Mo3TiC2P2 (#156); DFT-r2SCAN; enthalpy of formation: -0.51 eV atom⁻¹
Cs2HgPbCl6 (cesium mercury lead chloride) (#225); DFT-r2SCAN; enthalpy of formation: -1.58 eV atom⁻¹
NaLaSe2 (sodium lanthanum selenide) (#166); DFT (LDA); enthalpy of formation: -1.73 eV atom⁻¹
Be2Li2PAs (#187); RPA@r2SCAN; enthalpy of formation: -0.60 eV atom⁻¹
CaPdNiP2 (calcium palladium nickel phosphide) (#119); DFT (LDA) (remark: doubtful: it includes the strain energy of another functional's geometry); enthalpy of formation: -0.91 eV atom⁻¹
Zn2SnSiN4 (Pm); optB88-vdW (remark: doubtful: it includes the strain energy of another functional's geometry); enthalpy of formation: -0.45 eV atom⁻¹
Al2Si2O7 (#12); PBEsol+D3(BJ) (remark: doubtful: it includes the strain energy of another functional's geometry); enthalpy of formation: -2.96 eV atom⁻¹ [expt.: Al2Si2O7 (metakaolinite): formation enthalpy = -3341 kJ/mol (298 K)]
Li2ZnSnS4 (lithium zinc tin sulfide) (#121); DFT (LDA); enthalpy of formation: -0.98 eV atom⁻¹
cubic double perovskite strontium aluminum niobate; vdW-DF-cx; enthalpy of formation: -3.34 eV atom⁻¹
Ag2Na2Br3I (#5); DFT-PBEsol; enthalpy of formation: -0.95 eV atom⁻¹
post-perovskite calcium stannate; MACE-MPA-0 (machine-learned potential); enthalpy of formation: -2.38 eV atom⁻¹
intermetallic ZrMo5 (#65); PET-OMAD-S (machine-learned potential); enthalpy of formation: -0.02 eV atom⁻¹
MgPd2Ag3 (P6/mmm); WC (remark: doubtful: it includes the strain energy of another functional's geometry); enthalpy of formation: -0.07 eV atom⁻¹
KLaTl2I6 (R3); MS1; enthalpy of formation: -1.31 eV atom⁻¹
intermetallic Hf2Al (#194); DFT-HSE06; enthalpy of formation: -0.29 eV atom⁻¹
La2CuAuZn4Ge2 (Amm2); AM05 (remark: doubtful: it includes the strain energy of another functional's geometry); enthalpy of formation: -0.52 eV atom⁻¹
Li2NaTa3O9 (lithium sodium tantalum oxide) (#164); MACE-MPA-0 (machine-learned potential); enthalpy of formation: -2.77 eV atom⁻¹
Pd2Si (palladium silicide) (#71); DFT-r2SCAN; enthalpy of formation: -0.51 eV atom⁻¹ [expt.: Pd2Si (P-62m): formation enthalpy = -240 kJ/mol (298 K)]
intermetallic Ba2Sr2Cu (#123); DFT (LDA); enthalpy of formation: 0.04 eV atom⁻¹
V5NbC2N4 (Amm2); DFT-r2SCAN; enthalpy of formation: -0.83 eV atom⁻¹
TiRhBi (F-43m); MS2; enthalpy of formation: -0.58 eV atom⁻¹
AlGa3SbP3 (#6); DFT-r2SCAN; enthalpy of formation: -0.44 eV atom⁻¹
intermetallic Ta2W3Ti2 (#166); r2SCAN+SOC; enthalpy of formation: 0.02 eV atom⁻¹
full-Heusler SnNi2Ti; OFR2; enthalpy of formation: -0.45 eV atom⁻¹ [expt.: formation enthalpy = -187 kJ/mol (298 K, direct reaction calorimetry)]